Calculated properties

Compound	Symmetry	System	observed	Functional	Calculated band gap [eV]
NaLaSe2	C2/m	-	-	DD-r2SCANH with spin-orbit coupling	2.99
trigonal Ca5 K2 S2	P-3m1, No. 164	-	-	DFT-HSE06	0.00
VRh6Zn5	Cmmm	-	-	DFT-r2SCAN	0.00
Sc4GaTe3	P2/c	-	-	DFT-HSE06	0.00
CuMg23Cd7InO32	P1	-	-	r2SCANh	1.52
triclinic Cs4 S7 Sb4 Te1	P-1, No. 2	-	-	DFT-HSE06	2.36
hexagonal K1 Sc1 Te2	P63/mmc, No. 194	-	-	DFT-r2SCAN	1.17
trigonal Cu1 Na1 Nb2 S4	P3m1, No. 156	-	-	DFT-r2SCAN	0.34
triclinic Mo1 S8	P-1, No. 2	-	-	DFT-HSE06	1.52
orthorhombic Al1 La1 O5 Sr2	Pbcm, No. 57	-	-	DFT-HSE06	5.57
tetragonal strontium acetylide (SrC2)	P42/mmc, No. 131	-	-	DFT-r2SCAN	1.65
Rb2LiPtF5	P4/mmm	-	-	DFT-HSE06	4.48
GdGaO3	Pnma	-	-	DFT-HSE06	5.72
L10 MnGa	P4/mmm	-	-	OFR2	0.00
monoclinic F1 Ga1 Na1 O4 P1	C2/c, No. 15	-	-	DFT-HSE06	6.33
tetragonal Al2 Li2 N2 O2 Sr1	P42/m, No. 84	-	-	DFT-HSE06	4.79
tetragonal divanadium pentoxide (V2O5)	P42/m, No. 84	-	V2O5 (phase not stated): optical gap 2.2 eV (undoped)	DFT-HSE06	2.81
triclinic Cu15 K1 S16 Si8 Te16 Zn8	P1, No. 1	spin-paired calculation	-	r2SCANh	1.69
AlB2-type magnesium diboride	P6/mmm, No. 191	-	band gap 0 eV (a metal, no gap)	r2SCAN+rVV10	0.00
trigonal Sc1 Se6 Tl1 Zr2	P-31m, No. 162	-	-	DFT-HSE06	1.36
monoclinic Bi1 Se3 Sn1	P21/m, No. 11	-	-	r2SCAN+rVV10	0.00
spinel zinc aluminum sulfide	-	-	band gap 3.5 eV (single crystal, 300 K, optical absorption edge)	DFT-HSE06	3.43
tetragonal Cd14 Ge1 Se16	I-42m, No. 121	-	-	DFT-HSE06	1.28
trigonal Al2 Ru3 Ti1	P-3m1, No. 164	-	-	revTPSS	0.00